First-principles data

When RbMnMoF6 [F-43m] is calculated with GGA-PBE, the computed E_g is 2.03 eV.
When CsTlO2 [P41212] is calculated with HSE, the computed E_g is 2.45 eV.
When Cu4CaSrS4 [P2/m] is calculated with HSE, the computed E_g is 2.30 eV.
We ran evGW0 on La(SeO4)Br [C2/m] and found that its computed E_g is 6.38 eV.
We ran r2SCAN+rVV10 on FrIF [R-3m] and found that its computed E_g is 2.51 eV.
We ran r²SCAN on Sr2Cu(SeO3)2Cl2 [P21/c] and found that its computed E_g is 1.50 eV.
We ran r²SCAN on Ba2Pt4Si [R3m] and found that its computed E_g is 0.00 eV.
Experiment gives Ni2RbSe2 (I4/mmm) a band gap of 0 eV (metallic, no gap). When Ni2RbSe2 [I4/mmm] is calculated with r2SCAN+rVV10, the computed E_g is 0.00 eV.